Computed values

Formula; Symmetry; Case; Functional; Mean atomic volume [Å³/atom]; experiment
CoCu₅; P2/m; -; GGA-PBEsol; 11; -
Co3Si; Pm-3m; spins ferromagnetic; optB86b-vdW; 10; -
germanium (Ge); P4₃2₁2; -; HSE; 21; volume = 20.45 Å³/atom (diffraction)
BaCaTi₂O₆; P4/mmm; -; r²SCAN; 12; -
MoTa₂Nb₄; C2/m; at 6 gigapascals; GGA-PBEsol; 17; -
NaLi2AgI4; Aem2; -; r²SCAN; 36; -
GeSe₃; P2₁/m; biaxial ε_∥ = -0.8%, (001) plane; r²SCAN+rVV10; 24; -
C₆H₄FNO; P2₁; -; r²SCAN+D3(BJ); 10; -
beta-acetonitrile (C2H3N); Cmc21; -; rVV10; 9; volume = 10.74 Å³/atom (206 K, diffraction)
LiTmS₂; R3̄m; -; GGA-PBEsol; 19; -
Li5NBr2; Immm; -1.5% biaxial strain in the (001) plane; HSE; 17; -
Hf₃MnCo₂; P3̄m1; -; GGA-PBEsol; 15; -
Mg₃ZnSTe₃; R3m; -; GGA-PBEsol; 29; -
zirconium monosulfide (ZrS); P4/nmm; biaxial ε_∥ = +3%, (110) plane; LAK; 20; unstrained ZrS (P4/nmm): volume = 19.88 Å³/atom (diffraction)
NbSn₂S₅Se; P3m1; uniaxial strain ε = -1.5% along [112̄0]; r²SCAN+rVV10; 22; -
RbCuMnTe₂; I4̄m2; uniaxial strain ε = +2.4% along [001]; GGA-PBEsol; 28; -
Hf₂Nb₅; I4/mmm; -; GGA-PBEsol; 19; -
Sr₂MgGa₂As₄; C2/m; -; r²SCAN; 24; -
BaRhAsO₆; P3̄1c; -; MACE-MPA-0 (machine-learned potential); 15; -
CrIr7; Fm-3m; -1.5% biaxial strain in the (111) plane; HSE; 14; -
MnCoPd2Pt8; I4mm; -; GGA-PBEsol; 14; -
BaCu2O2; I41/amd; +1% uniaxial strain along [100]; r²SCAN; 17; unstrained BaCu2O2 (I41/amd): volume = 16.48 Å³/atom (diffraction)
V₃Mo₂; R3̄m; uniaxial strain ε = -3% along [112̄0]; GGA-PBEsol; 14; -
ZrSiGe₂; Pmm2; -; HSE; 26; -
tetragonal silver thiogallate; -; biaxial ε_∥ = +1.2%, (100) plane; PET-MAD-S 1.6+D3(BJ) (machine-learned potential); 21; unstrained AgGaS2 (I-42d): volume = 21.30 Å³/atom (diffraction)
Hg₃Zn₃SSe₅; P3m1; -; GAM; 28; -
lithium metavanadate (LiVO₃); R3̄; -; HSE; 10; -
Mo₂GaC MAX phase; P6₃/mmc; -; r²SCAN; 13; -
Mn2Ga5; P4/mbm; -3% biaxial strain in the (001) plane; PET-OMat-S (machine-learned potential); 14; unstrained Mn2Ga5 (P4/mbm): volume = 15.19 Å³/atom (293 K, diffraction)
Hf₂ZrGe₂; P4/mbm; -; SG4; 19; -
Cs3TbF6; Fm-3m; -; PET-OMat-S (machine-learned potential); 26; volume = 23.53 Å³/atom (diffraction)
TaSiC2; P3m1; +1.6% biaxial strain in the (0001) plane; GGA-PBEsol; 12; -